Simulation summary

crystal	symmetry	case	measured	functional	remark	result
TiNb3Al2C2	P3m1	-	-	r2SCAN meta-GGA	-	a-axis lattice constant 3.085 Å; c 13.93 Å
ordered MgCl1.5Br0.5	P-6m2	-	-	GGA-PBEsol	-	electron effective mass 0.36 mₑ
ScInCS	P3m1	V(C)^{0}, 36 atoms/cell	-	GGA-PBE	-	cell spin magnetic moment 0.017 μ_B; largest on-site spin moment 0.003 μ_B
zirconium nitride chloride	R-3m	-	volume = 17.29 Å³/atom (diffraction)	r2SCAN+rVV10	-	cell volume per atom 17.3 Å3/atom
α-quartz silica	P3121	(0001) surface, thickness t = 9.1 Å	SiO2 (quartz, P3121): mean surface energy = 0.78 J/m² (powder)	revTPSS	doubtful: it includes the strain energy of another functional's geometry	surface energy per unit area 2.35 J/m2
rhombohedral cesium germanium bromide	-	Ga(Ge), sublattice concentration 1/7	-	GGA-PBEsol	-	a-axis lattice constant 7.726 Å; c 9.530 Å; mean dopant–neighbour distance over the 6 closest atoms 2.740 Å; volumetric strain based on volume per atom -1.446 %
Co2Cu	I4/mmm	(100) surface, thickness t = 6.4 Å	-	r2SCAN meta-GGA	-	D(E) averaged from about 0.2 eV below to about 0.2 eV above EF 0.730 states/eV per atom; spin polarization near the Fermi level -61.08 %; largest on-site spin moment 2.072 μ_B
HfNbC2	R-3m	-	-	GGA-PBEsol	-	D(E) averaged from about 0.2 eV below to about 0.2 eV above EF 0.325 states/eV per atom; mean magnitude of the group velocity on the Fermi surface 6.278 10⁵ m/s
ordered Sn0.5Ge0.5Se0.5Te0.5	Pm	-	-	r2SCAN+rVV10	-	ΔHf -0.22 eV atom⁻¹
hexagonal-diamond germanium	P63/mmc	(10-11) surface, 7.7 Å layer with hydrogen surface passivation	-	GGA-PBEsol	-	EA 3.56 eV
half-Heusler TiPtGe	F-43m	V(Ti)^{0}, 24-atom host supercell, chemical potentials taken from the elemental phases	-	r2SCAN meta-GGA	doubtful: it includes the strain energy of another functional's geometry	E_f 4.53 eV
Pb3S2Se	P-3m1	(11-20) surface, thickness t = 4.3 Å	-	GGA-PBEsol	doubtful: it includes the strain energy of another functional's geometry	surface energy per unit area 0.30 J/m2
GeSi5C5Sn	P3m1	In(Si) (site 1 of 5), sublattice concentration 1/15	-	PET-OMat-S (machine-learned potential)	-	ΔE_sub 1.58 eV
cubic barium zirconate	Pm-3m	Ta(Zr), doped with 25% tantalum	undoped BaZrO3 (Pm-3m): band gap = 4.93 eV (powder, diffuse reflectance)	GGA-PBEsol	-	theoretical maximum bandgap in the neighbourhood of the Fermi energy 3.028 eV; theoretical E_gap (HOMO-LUMO) 0.000 eV
PtSSe	P-3m1	two-dimensional (2D) nanosheet, 1L	-	PET-OMat-S (machine-learned potential)	doubtful: it includes the strain energy of another functional's geometry	ΔHf -0.37 eV atom⁻¹
diamond cubic silicon	-	(111) surface, 12.6 Å layer with hydrogen surface passivation	-	rSCAN	-	EA 3.76 eV